At the N12 level, CdSn4Se5 in I4/m (at 4.5 GPa) shows a volume of 24.1 Å³ per atom.
According to PET-OMat-S (machine-learned potential), ScVTa2O8 in P2 has a volume of 11.7 Å³ per atom.
At the PET-OMat-S (machine-learned potential) level, Mg₂Hg₂S₃Se in R3̄m shows a volume of 20.6 Å³ per atom.
At the OFR2 level, the calcium magnesium oxide Ca₃MgO in Pm3̄m shows a volume of 23.9 Å³ per atom.
At the MACE-MPA-0 (machine-learned potential) level, C15 ZrCo₂ shows a volume of 13.9 Å³ per atom. When it is measured, the volume is 13.89 Å³/atom (diffraction).
At the r²SCAN+rVV10 level, xenon in Fm3̄m shows a volume of 57.3 Å³ per atom.
At the r²SCAN level, the magnesium beryllium cadmium telluride Mg₂BeCd₃Te₆ in P3m1 shows a volume of 32.7 Å³ per atom.
At the GFN1-xTB (tight binding) level, Ti₈C₂N₃ in C2/m shows a volume of 11.5 Å³ per atom.
According to r²SCAN, Ga2CuAgO4 in P-6m2 has a volume of 11.5 Å³ per atom.
According to GGA-PBEsol, the potassium lead fluoride KPbF₃ in Pm3̄m has a volume of 21.6 Å³ per atom.
At the HSE level, MgHgZn₂TeSe₃ in Cm (-1.5% isotropic strain within the (001) plane) shows a volume of 26.5 Å³ per atom.
At the GGA-PBEsol level, Co2ZnGa in I4/mmm shows a volume of 11.8 Å³ per atom.